DFT results

| Formula | Space group | System | experimental value | Method | Remark | Result |
|---|---|---|---|---|---|---|
| fluorite europium difluoride | - | - | a = 5.796 Å (fluorite type) | r²SCAN+D3 | - | lattice constant a 5.788 Å |
| B2 ScPt | Pm-3m | - | volume = 17.45 Å³/atom (diffraction) | r²SCAN+rVV10 | - | volume 17.5 Å³ per atom |
| cubic trivanadium silicide | - | - | - | r²SCAN+D3 | - | magnetic moment 0.19 μB per atom |
| rock-salt lanthanum monosulphide | #225 | - | - | DFT (LDA) | - | isotropic shear modulus 44.0 GPa; isotropic Young's modulus 115 GPa; isotropic Poisson's ratio 0.301; elastic constant C11 235 GPa; elastic constant C12 26.3 GPa; elastic constant C13 26.3 GPa |
| Ti2SnC MAX phase | P63/mmc | - | - | r²SCAN+rVV10 | - | cohesive energy 6.09 eV per atom |
| Bi2Ge3O9 | P63/m | - | a = 7.006, c = 9.786 Å (diffraction) | r²SCAN+D3 | - | lattice constant a 6.966 Å; lattice constant c 9.830 Å |
| Pt3Co | #221 | - | a = 3.83 Å (cP4) | PBE0 | - | lattice constant a 3.886 Å |
| NiCr2O4 | Fd-3m | - | optical gap = 1.8 eV (spinel, ceramic, 298 K, direct-transition plot, UV-Vis absorption) | DFT-PBEsol | - | calculated band gap 0.00 eV |
| FeSi-type osmium monosilicide | - | - | volume = 13.22 Å³/atom (diffraction) | DFT-PBEsol | - | volume 13.3 Å³ per atom |
| diopside (calcium magnesium disilicate) | - | - | - | vdW-DF2 | - | elastic constant C33 253 GPa; elastic constant C44 77.3 GPa; elastic constant C66 67.1 GPa |
| Pb3Bi(PO4)3 | Cc | - | - | revPBE | - | volume 16.2 Å³ per atom |
| rutile MnF2 | P42/mnm | - | - | r²SCAN+rVV10 | the highest polar mode's | TO phonon at Γ 375 cm⁻¹ |
| rubidium iron molybdate (RbFeMo2O8) | #164 | - | - | r²SCANh | in its own antiferromagnetic order | magnetic moment 0.00 μB per atom |
| cubic calcium titanium oxide | #221 | - | a = 3.85 Å (cubic perovskite, pseudocubic) | r²SCAN+D4 | - | lattice constant a 3.845 Å |
| vysotskite (PdS) | P42/m | - | band gap = 1.6 eV (approximate, n-type) | B3LYP | - | calculated band gap 1.16 eV |
| LiYbW2O8 | P2/c | - | volume = 11.82 Å³/atom (diffraction) | PBE0 | - | volume 12.1 Å³ per atom |
| K3Cu3Th2S7 | Cmcm | - | - | BEEF-vdW | - | formation energy -1.37 eV per atom |
| yttrium hypocarbide electride | - | - | a = 3.616, c = 17.965 Å | rVV10 | - | lattice constant a 3.625 Å; lattice constant c 18.290 Å |
| 1T-titanium(IV) selenide | #164 | - | - | MS2 | the same as without the splitting, since it is a metal in MS2 | highest phonon at Γ with LO-TO splitting 309 cm⁻¹ |
| chalcopyrite zinc tin diphosphide | #122 | - | - | PBE0 | - | volume 22.7 Å³ per atom |
| Co3Lu | #166 | - | - | optB86b-vdW | - | magnetic moment 0.90 μB per atom |
| bismuth copper selenium oxide (BiCuOSe) | #129 | - | Young's modulus = 78.8 GPa (powder, 300 K), Poisson's ratio = 0.25 (298 K) | DFT-HSE06 | - | isotropic shear modulus 37.0 GPa; isotropic Young's modulus 97.1 GPa; isotropic Poisson's ratio 0.313; elastic constant C11 157 GPa; elastic constant C12 67.0 GPa; elastic constant C13 59.2 GPa |
| rock-salt lead(II) telluride | #225 | - | bulk modulus = 40.1 GPa | vdW-DF2 | - | bulk modulus 33 GPa |
| nine-layer rhombohedral barium ruthenium trioxide | - | - | highest zone-centre phonon = 625 cm⁻¹ (9-layer polytype, single crystal, 300 K, Raman scattering) | RPBE | without LO-TO splitting | highest zone-center phonon 604 cm⁻¹ |
| TiBe12 | I4/mmm | - | - | rVV10 | - | formation energy -0.14 eV per atom |
| lithium trihydrogen selenite (Li(H2SeO3)(HSeO3)) | #7 | - | - | DFT-HSE06 | - | lattice constant a 5.482 Å; lattice constant b 8.433 Å; lattice constant c 7.106 Å; cell angle β 123.05 degrees |
| trirutile cobalt(II) antimonate | - | - | optical gap = 1.82 eV (powder, UV-visible spectroscopy) | r²SCANh | - | calculated least direct gap 1.42 eV |
| CsIO3 | R3m | on the r2SCAN structure | band gap = 4.2 eV (powder) | HSE06 with spin-orbit coupling | - | calculated band gap 4.10 eV |
| MoCeO4Cl | #7 | - | - | HSE06+D3 | D3 may have made this false | spin moment of Ce 0.95 μB; spin moment of Mo 0.00 μB |
| alpha-nickel monosulfide | - | - | bulk modulus = 156 GPa (NiAs type, diamond-anvil powder XRD) | AM05 | - | bulk modulus 158 GPa |
| zinc hexathiohypodiphosphate (Zn2P2S6) | #12 | - | - | r²SCAN+rVV10 | - | cohesive energy 3.42 eV per atom |
| antifluorite Rb2O | Fm-3m | - | a = 6.74 Å (diffraction) | vdW-DF3-opt2 | - | lattice constant a 6.720 Å |